Task: estimate the DFT-LDA result for V₅RhIn₂ (P4̄m2).
Answer: cell volume per atom 14.3 A^3/atom

Q: What does r2SCAN meta-GGA give for TlCuSe (P6₃/mmc)?
A: The cell volume per atom is 23.9 A^3/atom.

Q: What does HSE06 hybrid DFT give for Ta₃VC₂P₂ (P3̄m1)?
A: The cell volume per atom is 12.7 A^3/atom.

Task: estimate the r2SCAN+D3(BJ) result for C₁₀H₆Te₂ (P1̄) ((001) biaxial strain, ε = -2.4%).
Answer: cell volume per atom 12.1 A^3/atom
In the lab, unstrained C10H6Te2 (P-1) shows a volume of 13.11 Å³/atom (298 K, diffraction).

Q: What does HSE06 hybrid DFT give for Mg₄PbSiO₈ (P3m1)?
A: The cell volume per atom is 11.5 A^3/atom.

Q: What does DFT (PBEsol) give for HfNbO₄ (I4̄m2)?
A: The cell volume per atom is 13.4 A^3/atom.

Task: estimate the rVV10 result for β-SnSe (Cmcm).
Answer: cell volume per atom 28.2 A^3/atom
Measurements on SnSe (Fm-3m) find a volume of 27.27 Å³/atom (diffraction).

Task: estimate the r2SCAN meta-GGA result for A15 V₃Au (Pm3̄n).
Answer: cell volume per atom 14.2 A^3/atom
Experiment gives V3Au (Pm-3m) a volume of 15.57 Å³/atom (diffraction).

Q: What does DFT-LDA give for potassium niobate (KNbO₃) (Amm2)?
A: The cell volume per atom is 12.4 A^3/atom.
When it is measured, the volume is 12.94 Å³/atom (diffraction).

Q: What does DFT (PBEsol) give for Zr4Ru8SnGe3 (Pm-3m)?
A: The cell volume per atom is 15.3 A^3/atom.

Task: estimate the DFT (PBEsol) result for L21 TaCo₂Al ((001) biaxial strain, ε = +1%).
Answer: cell volume per atom 13.0 A^3/atom

Q: What does DFT (PBEsol) give for Fe₄PtNi (P6/mmm) ((0001) biaxial strain, ε = -1%)?
A: The cell volume per atom is 11.2 A^3/atom.

Q: What does MACE-MPA-0 (machine-learned potential) give for RhCu₄Al₅ (C2/m)?
A: The cell volume per atom is 14.2 A^3/atom.

Q: What does HSE06 hybrid DFT give for Pb2SnZnS4 (Pm)?
A: The cell volume per atom is 28.8 A^3/atom.

Q: What does DFT (PBEsol) give for Pb₂CdSn₂S₅ (R3m)?
A: The cell volume per atom is 23.7 A^3/atom.

Task: estimate the r2SCAN meta-GGA result for YCd₂Al₂ (I4/mmm).
Answer: cell volume per atom 21.6 A^3/atom

Task: estimate the DFT (PBEsol) result for TiAl3-type VPt₃ ((100) biaxial strain, ε = -0.75%).
Answer: cell volume per atom 14.3 A^3/atom
Experimentally, unstrained VPt3 (I4/mmm) has a volume of 14.36 Å³/atom (diffraction).

Task: estimate the PET-OMAD-S (machine-learned potential) result for La2Au3AlSn4 (P-4m2).
Answer: cell volume per atom 23.8 A^3/atom

Task: estimate the HSE06 hybrid DFT result for K₂CdGeSe₃S (P2).
Answer: cell volume per atom 27.6 A^3/atom

Task: estimate the r2SCAN meta-GGA result for CMn₂ (C2/m) (spiral magnetic structure, 90° turn angle) (remark: doubtful).
Answer: cell volume per atom 10.4 A^3/atom

Task: estimate the PET-OMat-S (machine-learned potential) result for Fe₁₂NiPd₃ (Pm3̄m).
Answer: cell volume per atom 12.6 A^3/atom

Task: estimate the SevenNet-l3i5 (machine-learned potential) result for La₆SiPb₂ (Amm2) (remark: doubtful).
Answer: cell volume per atom 33.0 A^3/atom

Q: What does DFT (PBEsol) give for ZrNiGe (Pnma) (+1% uniaxial deformation along [100])?
A: The cell volume per atom is 15.3 A^3/atom.

Q: What does HSE06 hybrid DFT give for wurtzite zinc oxide (P6₃mc)?
A: The cell volume per atom is 12.0 A^3/atom.
In the lab, it shows a volume of 11.90 Å³/atom (293 K, diffraction).